Computed values

Within mBEEF, ordered InGaS1.5Se1.5(100) [C2] (9.5 Å thick film) is found to have an ionisation energy of 6.21 eV.

BeHfSi(11-20) [P6_3/mmc] (9.2 Å thick film) was studied in LAK (remark: doubtful: it includes the strain energy of another functional's geometry), where its surface energy γ equals 2.37 J/m².

Zr5N5O2 [C2/m] was studied in r²SCAN+SOC, where its density of electronic states g(E) within roughly 0.4 eV on either side of the Fermi level equals 0.111 states/eV per atom.

MnPtSe4 [C2/m] was studied in r²SCAN+rVV10 (remark: not the ground state), where its volume equals 21.2 Å³ per atom.

The (010) surface of CaMnF6 [C2/m] (14.3 Å film) was studied in r2SCAN, where its magnetic moment equals 0.38 μB/atom.

Within LDA, ordered TiW0.5Mo0.5Te4 [Pmm2] is found to have a density of electronic states g(E) within roughly 0.4 eV on either side of the Fermi level of 0.765 states/eV per atom.

Molybdenum replacing vanadium in mcbirneyite (copper(II) orthovanadate) (1 out of 4) was studied in PBEsol, where its density of electronic states g(E) within roughly 0.4 eV on either side of the Fermi level equals 0.312 states/eV per atom and its maximum local spin moment equals 0.509 Bohr magnetons.

Within mBEEF, platinum replacing silver (next to 12 Ag) in AuAg7 [Fm-3m] (1 out of 28) is found to have a density of electronic states g(E) within roughly 0.4 eV on either side of the Fermi level of 0.252 states/eV per atom.

Within PBEsol, Cs2NaMnH6(11-20) [P-3m1] (6.2 Å thick film) is found to have a maximum local spin moment of 1.667 Bohr magnetons.

Within rev-vdW-DF2, TiSn3S8 [P2/m] is found to have a volume of 22.1 Å³ per atom.

Antimony replacing manganese in MnNi3S4 [P-43m] (1 out of 4) was studied in r2SCAN, where its unit-cell parameter a equals 5.103 Å, its avg. dopant–NN distance (4 neighbors) equals 2.473 Å and its relative variation of the volume per atom equals -0.248 %.

Within PBEsol, a (101) film of HfPt2 (about 13 Å thick ({301} on the underlying tetragonal axes), with Pd for the outermost Pt) is found to have an average nearest-neighbour interatomic distance of 2.724 Å, a thickness between the outermost atoms of 11.48 Å and a shortest interatomic distance between a substituted site and the remainder of the film of 2.712 Å.

Within PBEsol, AlTiSiN [P63mc] is found to have a formation enthalpy of -0.49 eV per atom.

ordered NbW0.5Mo0.5 [P4/mmm] was studied in r²SCAN+rVV10, where its density of electronic states g(E) within roughly 0.2 eV on either side of the Fermi level equals 0.573 states/eV per atom and its Fermi-surface average of v_F equals 7.636 10⁵ m/s.

CaZrNi2Sb2 [R3m] was studied in r2SCAN, where its volume equals 20.4 Å³ per atom.

Zn2NBr(100) [Pna2_1] (15.5 Å thick film) was studied in HSE06, where its electron affinity χ equals 3.64 eV.

scheelite-type CaMoO4 [I41/a] was studied in DD-r²SCANH, where its calculated electronic band gap equals 5.89 eV. In the lab, CaMoO4 (I41/a) shows a band gap of 3.87 eV (powder, optical band gap).

Within HSE06, silicon replacing gallium (site 1 of 3) in Ga3Al4P6As [Cm] (1 out of 9) (remark: doubtful: it includes the strain energy of another functional's geometry) is found to have a substitution energy E_sub of 1.83 eV.

Within HSEsol, a neutral Y vacancy (site 1 of 2) in Y2InAlN4 [Pm] (32-atom cell) is found to have a calculated highest occupied to lowest unoccupied eigenvalue gap of 0.802 eV, a M_tot per cell of 3 Bohr magnetons and a maximum local spin moment of 0.529 Bohr magnetons.

Pd3Al [Pm-3m] was studied in EAM (force field), where its Voigt–Reuss–Hill shear modulus equals 43.30 GPa, its Hill-averaged Young's modulus equals 118.7 GPa, its C11 equals 188.6 GPa, its C12 equals 135.0 GPa, its C44 equals 59.71 GPa and its Hill-averaged Poisson ratio equals 0.371.

A neutral B interstitial in TaMo2RuGe8 [Pm] (24-atom cell, from the pure elements) was studied in r²SCAN+rVV10, where its E_form equals 2.12 eV.

Ba2MgAl2As4(010) [C2/m] (4.0 Å thick film) was studied in r2SCAN, where its surface energy γ equals 0.54 J/m².

As substituting for Ge in TaNbGe [Pnma] (1 in 8) was studied in r2SCAN, where its density of electronic states g(E) within roughly 0.4 eV on either side of the Fermi level equals 0.389 states/eV per atom.

LaY3In2(110) [Pmc2_1] (4.7 Å thick film) was studied in BEEF-vdW, where its density of electronic states g(E) within roughly 0.2 eV on either side of the Fermi level equals 1.305 states/eV per atom.

La2InGe(010) [Amm2] (13.9 Å thick film) was studied in PET-OMat-S (machine-learned potential), where its surface energy γ equals 0.88 J/m².

Hafnium replacing yttrium in Y3AuAl3Ge2 [P31m] (1 out of 9) was studied in HSE06, where its density of electronic states g(E) within roughly 0.4 eV on either side of the Fermi level equals 0.353 states/eV per atom.

Titanium replacing hafnium (3-fold site) in Hf4CrN3 [P6_3/mmc] (Ti doping level: 4.17%) was studied in HSE12s, where its M_tot per cell equals 12.93 Bohr magnetons and its maximum local spin moment equals 3.611 Bohr magnetons.

A (11-20)-oriented film of SrIn2SnO6 (film thickness ~11 Å, plane indexed on the ordered lattice, Se replacing the outermost O atoms) was studied in HSE06, where its electron affinity χ equals 4.33 eV.

Within r2SCAN, Y2BiSbO8 [Cmmm] is found to have a volume of 13.8 Å³ per atom.

Within HSE06, neutral hydrogen at an interstitial site in Mg2Y3CrS8 [R-3m] (28-atom simulation cell) is found to have a calculated widest band gap in the vicinity of the Fermi level of 1.675 eV, a calculated highest occupied to lowest unoccupied eigenvalue gap of 0.000 eV, a M_tot per cell of 7 Bohr magnetons and a maximum local spin moment of 3.446 Bohr magnetons.

The (11-20) surface of In4PAsSb2 [P3m1] (6.6 Å film) was studied in HSE06, where its ionisation energy equals 5.38 eV.

Neutral hydrogen at an interstitial site in cubic cesium cadmium chloride (35-atom simulation cell) was studied in HSE06, where its calculated widest band gap in the vicinity of the Fermi level equals 3.097 eV and its calculated highest occupied to lowest unoccupied eigenvalue gap equals 0.000 eV. In the lab, undoped CsCdCl3 (P63/mmc) shows an optical gap of 4.75 eV (optical absorption).